Simulation summary

Experiment gives Mg0.5Zn0.5O (alloy) a band gap of 4.5 eV (film). Calculations on a (11-20)-oriented ordered Mg0.5Zn0.5O surface (R3m) (t_film = 8.2 Å) with HSE06@PBE yield a computed band gap of 3.6 eV.
In experiments on GeO2 (phase not stated), the formation enthalpy is -128.1 kcal/mol, or -1.852 eV/atom (298 K, apparently amorphous form, combustion calorimetry). Calculations on cristobalite-type GeO2 (P41212) with DFT (r2SCAN) yield a formation energy of -1.7 eV/atom.
Calculations on Mo2AlN3 (R32) with DFT (PBEsol) yield a volume of 9 Å³/atom.
Experiment gives CsCrCl3 (P63mc) a volume of 28.38 Å³/atom (diffraction). Calculations on CsCrCl3 (C2/m) with DFT (PBEsol) (remark: not the ground state) yield a volume of 27 Å³/atom.
Calculations on GeO6Ti2 (C222) with DFT (PBE) (remark: doubtful: it includes the strain energy of another functional's geometry) yield an energy of mixing from TiO2 and GeO2 in the P6222 structure of -27.16 meV/atom.
With DFT (PBE), we obtain for the Co-Cu compound CoCu3 (Pm-3m) a formation energy of 0.2 eV/atom.
With SevenNet-l3i5 (machine-learned potential), we obtain for ordered AlP0.5Sb0.375As0.125 (R3m) a formation energy of -0.4 eV/atom.
In experiments on Ge (Fd-3m), the bulk modulus is 75 GPa (4-coordinated). Calculations on diamond-cubic Ge (Fd-3m) with GFN1-xTB (tight binding) yield a bulk modulus of 69 GPa.
Calculations on a neutral selenium-site vacancy (site 2 of 4) in tantalum molybdenum selenide TaMoSe4 (Cm) (36-atom supercell) with r²SCAN+rVV10 yield a density of states within about 0.4 eV of the Fermi level of 0.407 states/eV per atom.
With PBE0@PBE, we obtain for the (010) surface plane of indium gallium aluminum arsenide InGaAlAs3 (Imm2) (t_film = 4.2 Å) an electron affinity of 3.3 eV.
With DFT (r2SCAN), we obtain for Cs3F2H (Immm) (remark: doubtful) an electron effective mass of 0.68 m_e.
Calculations on a (110)-oriented film of cadmium selenide CdSe (thickness ~8 Å, S replacing the outermost Se atoms) with DFT (PBEsol) yield a mean distance to the nearest neighbour of 2.572 Å, a height between the outermost atoms of 5.929 Å and a distance from a replaced site to the nearest atom of the rest of the film of 2.528 Å.
With DFT (LDA), we obtain for a substitutional germanium impurity at the phosphorus site in WZ InP (25% Ge doping) (remark: doubtful) a net spin moment of the cell of 0.184 μB and a largest spin moment on one atom of 0.066 μB.
Calculations on a substitutional selenium impurity at the bromine site in silver sodium bromide AgNaBr2 (R-3m) (1 out of 14) with hybrid DFT (HSE06) yield a computed widest gap near the Fermi level of 2.336 eV, a computed gap between filled and empty levels of 0.687 eV, a net spin moment of the cell of 1 μB and a largest spin moment on one atom of 0.317 μB.
With DFT (PBEsol), we obtain for the zirconium niobium boride ZrNbB4 (Immm) a formation energy of -0.9 eV/atom.
Calculations on ZrHfGeSiO8 (Pmmm) with DFT (PBE) yield an electron effective mass of 0.32 m_e.
Measurements on CuCrS2 (R3m) find a band gap of 0.83 eV (nanostructure, UV-vis-NIR absorption). With DFT (r2SCAN), we obtain for a neutral copper antisite on the chromium site in copper chromium sulfide CuCrS2 (R3m) (28-atom supercell) a computed widest gap near the Fermi level of 0.582 eV and a computed gap between filled and empty levels of 0.000 eV.
With DFT (PBEsol), we obtain for the (010) surface plane of yttrium aluminum tin silicide Y2Al3SnSi (Cm) (t_film = 6.2 Å) a surface energy of 1.2 J/m2.
Calculations on a substitutional tin impurity at the phosphorus site in MoO5P (P4/n) (1 out of 4) with DFT (PBEsol) (remark: doubtful) yield a substitution energy of 3.7 eV.
With DFT (PBE), we obtain for a (110) film of AlN (about 9 Å thick) an ionization potential of 4.5 eV.
Calculations on a (110)-oriented thortveitite-type O7Si2Y2 surface (t_film = 5.4 Å) with HSE06@PBE yield a computed smallest direct gap of 5.379 eV.
Calculations on a neutral O vacancy in cubic SrTiO3 (Pm-3m) (40-atom cell) with DFT (PBE) yield a largest spin moment on one atom of 0.000 μB.
Calculations on the Ti-Nb-Co compound TiNbCo4 (F-43m) with DFT (PBEsol) yield a density of states within about 0.4 eV of the Fermi level of 1.517 states/eV per atom, a spin polarisation near the Fermi level of -6.98 % and a largest spin moment on one atom of 0.262 μB.
When undoped In2O3 (cubic, Ia-3) is measured, the band gap is 2.8 eV (direct). With DFT (LDA), we obtain for a substitutional chlorine impurity at the oxygen site (site 1 of 2) in indium oxide In2O3 (Pbcn) (1 out of 24) a computed widest gap near the Fermi level of 0.931 eV and a computed gap between filled and empty levels of 0.000 eV.
In experiments on SSeSn (alloy, P-3m1), the band gap is 1.59 eV (nanostructure, diffuse reflectance). Calculations on an ultrathin sheet of 1T-SSeSn (number of layers: 3) with HSE06@PBE yield a computed band gap of 1.3 eV.
With PBE+D3(BJ), we obtain for the titanium molybdenum tungsten selenide Ti3Mo2WSe12 (P-62m) a formation energy of -0.8 eV/atom.
Calculations on Hf2GeSi3N8 (Pm) with PET-OMat-S (machine-learned potential) yield a formation energy of -1.0 eV/atom.
Calculations on the (10-10) surface plane of Na-Pt compound Na2Pt (P63/mmc) (t_film = 8.5 Å) with DFT (PBEsol) yield a work function of 2.3 eV.
Calculations on the (110) surface of cubic BAs (F-43m) (11.9 Å film) with DFT (PBE) yield an electron affinity of 4.9 eV.
With PW91, we obtain for a neutral silicon antisite on the germanium site (site 1 of 2) in ordered Ge2.5Si0.5N4 (I-4) (28-atom simulation cell, with respect to the elemental phases) (remark: doubtful: it includes the strain energy of another functional's geometry) a formation energy of -2.6 eV.
Experiment gives ZrO2 (phase not stated) an electron affinity of 2.4 eV. With DFT (PBEsol), we obtain for the (001) surface of monoclinic ZrO2 (P21/c) (7.8 Å film) an electron affinity of 3.3 eV.
Calculations on the (010) surface plane of Ca-Cd-Zn compound CaCdZn (Ima2) (t_film = 8.0 Å) with DFT (PBE) yield a surface energy of 0.8 J/m2.